Computed values

Within DFT-PBEsol, the (10-10) surface of GdPdSb in P63mc (7.9 Å film) is found to have a total magnetic moment per atom of 2.3 μB/atom.
Experimentally, undoped Ba1 Mo1 O4 (scheelite, I41/a) has an optical gap of 4.3 eV (powder, solid-state synthesis at 900 C, crystallite size 154 nm, UV-Vis absorption). Within rMS-RPBEl, an As substitutional on Mo (As_{Mo}) in Ba1 Mo1 O4 in C2/c, no. 15 (1 in 4) is found to have a calculated largest energy gap near the Fermi level of 3.855 eV and a calculated electronic gap between occupied and empty levels of 0.136 eV.
Within DFT-PBEsol, a (1 1 0)-oriented Ca2 Nb2 O7 surface in C2/m, no. 12 (16.4 Å film) is found to have a calculated direct gap Eg,dir of 3.740 eV.
Within optB88-vdW, La1 Pd1 Sb2 in P4/nmm, no. 129 is found to have an average DOS within approximately ±0.2 eV of the Fermi level of 0.639 states/eV per atom.
In experiments on Cu2 Mn1 S4 Si1 (Pmn21), the ordered moment is 4.1 μB (for Mn, 2 K, neutron powder diffraction). Cu2 Mn1 S4 Si1 in I-42m, no. 121 was studied in DFT-HSE06, where its elastic stiffness coefficient c44 equals 40.06 GPa, its highest spin moment of any atom equals 4.484 μB, its Poisson's ratio νH in the Hill approximation equals 0.324, its polycrystalline longitudinal sound velocity equals 5.564 km/s, its aggregate shear-wave velocity VS equals 2.839 km/s and its Debye temperature (elastic) equals 356.0 K.
A neutral O interstitial (O_{i}) in Cu3 O12 Ti4 in Im-3, no. 204 (38-atom cell) was studied in OFR2, where its average DOS within approximately ±0.4 eV of the Fermi level equals 0.301 states/eV per atom.
Within r2SCAN+SOC, a (1 1 0)-oriented Cu4 Pd5 W1 surface in P4/mmm, no. 123 (7.9 Å film) is found to have a calculated bandgap of 0.0 eV.
a (0 1 0)-oriented S4 V1 Zr1 surface in Pc, no. 7 (12.0 Å film) was studied in DFT-HSE06 (remark: doubtful), where its EA equals 5.8 eV.
Within WC, a (11-20)-oriented Al1 Au6 La2 surface in P-3m1, no. 164 (12.5 Å film) is found to have an average DOS within approximately ±0.2 eV of the Fermi level of 0.454 states/eV per atom.
Within r2SCAN+SOC, Ag10 La1 Sr1 in Pmmm, no. 47 is found to have an average DOS within approximately ±0.4 eV of the Fermi level of 0.478 states/eV per atom.
Pt2B in Fddd was studied in DFT-PBEsol, where its mean atomic volume equals 13 Å3/atom.
Cd1 Pb2 Se3 in P-3m1, no. 164 was studied in DFT-HSE06, where its calculated direct gap Eg,dir equals 1.016 eV.
a (11-20)-oriented Mg4 Pt1 Si2 surface in R-3m, no. 166 (4.4 Å film) was studied in r2SCAN+SOC (remark: doubtful: it includes the strain energy of another functional's geometry), where its surface energy σ equals 0.9 J/m^2.
Within MACE-MPA-0 (machine-learned potential), MgHg2STeSe in Cm is found to have a mean atomic volume of 30 Å3/atom.
Within DFT-HSE06, a neutral Ga antisite on the P site (Ga_{P}) in As5 Ga7 P2 in I-4m2, no. 119 (28-atom cell) is found to have a calculated largest energy gap near the Fermi level of 1.115 eV and a calculated electronic gap between occupied and empty levels of 0.000 eV.
A Nb substitutional on Ga (Nb_{Ga}) (site 2 of 2) in monoclinic Ga2Se3 (1 in 12) was studied in DFT-PBEsol, where its substitution energy equals 1.5 eV.
a (0 0 1)-oriented Al1 P3 Si1 surface in Pnma, no. 62 (12.1 Å film) was studied in DFT-r2SCAN, where its EA equals 4.7 eV.
A neutral vacant Zn site (Va_{Zn}) (site 2 of 2) in ordered Mg0.25Hg0.25Zn0.5Te in R3m, no. 160 (32-atom cell) was studied in MS0 (remark: doubtful: the moment doesn't fit the electron count, so bands are partly filled on this k-mesh), where its total magnetization of the cell equals 0.727 μB and its highest spin moment of any atom equals 0.113 μB.
Within DFT-r2SCAN, a Zn substitutional on Li (Zn_{Li}) (site 2 of 2) in wurtz-kesterite Li2CoSnS4 (1 in 8) (remark: doubtful) is found to have a b-axis lattice constant of 6.742 Å.
Within DFT-PBEsol, a (1 0 0)-oriented Mo2 N3 Ti2 surface in I4/mmm, no. 139 (4.2 Å film) is found to have a surface energy σ of 1.8 J/m^2.
Within DFT-HSE06, a neutral vacant Al site (Va_{Al}) (site 3 of 3) in ordered In0.25Al0.75As0.25Sb0.75 in P1, no. 1 (32-atom cell) is found to have a calculated largest energy gap near the Fermi level of 0.881 eV and a calculated electronic gap between occupied and empty levels of 0.000 eV.
The (11-20) surface of YPt2Al in R-3m (4.3 Å film) was studied in optB88-vdW (remark: doubtful: it includes the strain energy of another functional's geometry), where its surface energy σ equals 1.6 J/m^2.
Al1 Ti2 in P63/mmc, no. 194 was studied in DFT-r2SCAN, where its average DOS within approximately ±0.2 eV of the Fermi level equals 1.031 states/eV per atom.
Within DFT-r2SCAN, a neutral Zn antisite on the Ag site (Zn_{Ag}) (site 1 of 6) in Ag10 Ba1 Zn2 in P-1, no. 2 (26-atom cell) is found to have a mean outward relaxation of the nearest neighbours around the defect of -0.034 Å and a maximum atomic displacement in the host lattice of 0.078 Å.
ordered Na0.5Li0.5MnCl3 in R3, no. 146 was studied in DFT-PBEsol, where its formation energy per atom equals -1.4 eV atom⁻¹.
In the lab, Se (P3121) shows a mean surface energy of 0.291 J/m² (sessile drop). Within DFT (LDA), a (1 1 1)-oriented Se surface in Pm-3m, no. 221 (9.7 Å film) is found to have a surface energy σ of 0.5 J/m^2.
Within DFT-r2SCAN, a neutral vacant Al site (Va_{Al}) in ordered Zr2Ga0.5Al0.5 in P4/mcc, no. 124 (24-atom cell) is found to have an average DOS within approximately ±0.4 eV of the Fermi level of 0.991 states/eV per atom.
Within DFT-r2SCAN, Ag1 Cu5 in P4/mmm, no. 123 is found to have a lattice parameter a of 2.655 Å, a c lattice constant of 10.60 Å, a density ρ of 9.455 g/cm³, an average nearest-neighbor distance ⟨dNN⟩ of 2.526 Å and a minimum interatomic distance of 2.500 Å.
The (101) surface of TaPt in P4/mmm (9.2 Å film) was studied in HSE12s, where its electron work function equals 4.9 eV.
Within DFT-r2SCAN, BaMgAu2Ga in I-4m2 is found to have a mean atomic volume of 24 Å3/atom.
Ir3 Ru1 Sc4 in I4/mmm, no. 139 was studied in DFT-r2SCAN, where its lattice parameter a equals 4.532 Å and its c lattice constant equals 12.81 Å.
Ag8 Sn1 in I4/mmm, no. 139 was studied in MS-B86bl, where its formation energy per atom equals 0.0 eV atom⁻¹.